{"formula": "YRh2P2", "sg": "#129", "case": "+1% uniaxial deformation along [001]", "xc": "r2SCAN meta-GGA", "volume [Å³ per atom]": 15.9}
{"formula": "Ge3Si13", "sg": "R3m", "xc": "r2SCAN meta-GGA", "volume [Å³ per atom]": 20.5}
{"formula": "Zr2Ti2Ru3N7", "sg": "R3m", "case": "-1.5% biaxial strain in the (0001) plane", "xc": "PET-MAD-S 1.6 (machine-learned potential)", "volume [Å³ per atom]": 10.1}
{"formula": "Ge2Ga2Te5", "sg": "P-3m1", "xc": "rev-vdW-DF2", "volume [Å³ per atom]": 27.1}
{"formula": "ordered AlAs0.8Sb0.2", "sg": "#82", "case": "+2.25% uniaxial deformation along [001]", "xc": "DFT (PBEsol)", "volume [Å³ per atom]": 24.3}
{"formula": "Au5BiS4", "sg": "#2", "xc": "PET-OMat-S (machine-learned potential)", "volume [Å³ per atom]": 24.7}
{"formula": "ZnPo", "sg": "#186", "case": "(0001)-plane biaxial strain: +3%", "xc": "PET-MAD-S 1.6 (machine-learned potential)", "volume [Å³ per atom]": 33.0, "measured": "unstrained ZnPo (F-43m): volume 31.39 Å³/atom (diffraction)"}
{"formula": "Cu3Mo13", "sg": "#38", "xc": "DFT (PBEsol)", "volume [Å³ per atom]": 14.7}
{"formula": "Zr4InSiC2", "sg": "P-6m2", "xc": "r2SCAN-L", "volume [Å³ per atom]": 17.3}
{"formula": "Rb2UO4", "sg": "#139", "xc": "DFT (PBEsol)", "volume [Å³ per atom]": 18.6}
{"formula": "CuBiO2", "sg": "P21/m", "case": "-2.25% biaxial strain in the (001) plane", "xc": "PET-OMAD-S (machine-learned potential)", "volume [Å³ per atom]": 15.7}
{"formula": "Mn2AgSnS4", "sg": "I-4", "xc": "MACE-MPA-0 (machine-learned potential)", "volume [Å³ per atom]": 23.8}
{"formula": "C2N2Se3", "sg": "#62", "case": "pressurized to 2 GPa", "xc": "rVV10", "volume [Å³ per atom]": 19.1, "measured": "C2N2Se3 (Pnma) at ambient pressure: volume 21.32 Å³/atom (125 K, diffraction)"}
{"formula": "Ba4CuAuSi6", "sg": "#42", "xc": "HSE06 hybrid DFT", "volume [Å³ per atom]": 25.7}
{"formula": "Y6Al2O", "sg": "Fm-3m", "xc": "DFT-LDA", "volume [Å³ per atom]": 22.7}
{"formula": "Mg6PbO8", "sg": "#225", "xc": "DFT (PBEsol)", "volume [Å³ per atom]": 10.7}
{"formula": "NaAuC2", "sg": "#123", "case": "(001)-plane biaxial strain: +2%", "xc": "r2SCAN meta-GGA", "volume [Å³ per atom]": 18.8}
{"formula": "CuGeSiP3", "sg": "P1", "case": "Cm order with 71% unlike pairs", "xc": "DFT (PBEsol)", "volume [Å³ per atom]": 18.4}
{"formula": "Bi2AsS", "sg": "R-3m", "xc": "r2SCAN meta-GGA", "volume [Å³ per atom]": 26.2}
{"formula": "TiMoCN", "sg": "#123", "xc": "PET-OMAD-S (machine-learned potential)", "volume [Å³ per atom]": 9.8}
{"formula": "wurtzite-stannite Cu2CdSiS4", "xc": "PET-OMat-S (machine-learned potential)", "volume [Å³ per atom]": 19.5, "measured": "volume 19.24 Å³/atom (diffraction)"}
{"formula": "In4Ga2AlAs7", "sg": "C2", "case": "+0.8% biaxial strain in the (001) plane", "xc": "r2SCAN meta-GGA", "volume [Å³ per atom]": 26.1}
{"formula": "C46H26Br6N8O12", "sg": "P-1", "xc": "rVV10", "volume [Å³ per atom]": 11.3}
{"formula": "C14H12O8S4", "sg": "#2", "case": "-0.5% uniaxial deformation along [001]", "xc": "rVV10", "remark": "doubtful: the cell isn't fully relaxed", "volume [Å³ per atom]": 11.0, "measured": "unstrained C14H12O8S4 (P-1): volume 11.43 Å³/atom (100 K, diffraction)"}